Experiment gives MoN (phase not stated) a formation enthalpy of -17 kcal/mol. Calculations on NiAs-type MoN [P63/mmc] with DFT-PBEsol yield a heat of formation of -0.55 eV/atom.
Calculations on NaNiVF6 [P42nm] with DFT-r2SCAN yield a highest spin moment of any atom of 1.830 μ_B.
Calculations on Ge2O3H2 [R-3] (+2.25% shear strain between [11-20] and [1-100]) with r²SCAN+D3(BJ) yield a hole effective mass m_h* harmonically averaged over directions of 2.470 mₑ, a strain energy E_s of 0.183 meV per atom and a σ_shear of 0.217 GPa.
With DFT-PBE, we obtain for FeCo2Ni [P4mm] a net magnetization of 1.63 μ_B/atom.
Calculations on CdTi4P4S [I4/mmm] (at 8 GPa) with DFT-PBEsol yield a relative volume change of -7.757 %.
As measured, unstrained ZnTe (F-43m) has a volume of 28.22 Å³/atom (diffraction). With DFT-PBEsol, we obtain for zinc telluride (-4.5% uniaxial strain along [110]) a V/N of 27.4 Å3/atom.
Calculations on Ga6NP5 [C222] (+1.2% biaxial strain in the (001) plane) with HSE06@PBE yield a computed lowest direct bandgap of 1.427 eV.
Calculations on GaAl2 [P-3m1] (+1.5% uniaxial strain along [0001]) with DFT-PBE yield an a-axis lattice constant of 2.887 angstrom, a lattice parameter c of 7.189 angstrom, a calculated density of 3.959 g/cm³, a nearest-neighbor distance averaged over all atoms of 2.886 angstrom, a shortest Ga–neighbor distance in the first coordination shell of 2.887 angstrom and a distance from Ga to its farthest first-shell neighbor of 2.936 angstrom.
With PET-OMat-S (machine-learned potential), we obtain for TaHfCN [P3m1] a V/N of 11.8 Å3/atom.
As measured, SiO2 (amorphous) has an electron mass of 0.5 m_e (film, tunnelling effective mass, thermally grown thin oxide, Fowler-Nordheim tunnelling). Calculations on orthorhombic tridymite (silica) [C2221] (-1% uniaxial strain along [010]) with DFT-PBE yield a m_e* of 0.55 mₑ.
With GFN1-xTB (tight binding), we obtain for Si4Ge3Sn [Pm] (-2% biaxial strain in the (001) plane) a V/N of 23.4 Å3/atom.
Experimentally, unstrained LaBO3 (P21/m) has a volume of 12.86 Å³/atom (diffraction). With PET-MAD-S 1.6 (machine-learned potential), we obtain for H-lanthanum borate (-2% uniaxial strain along [001]) a V/N of 12.7 Å3/atom.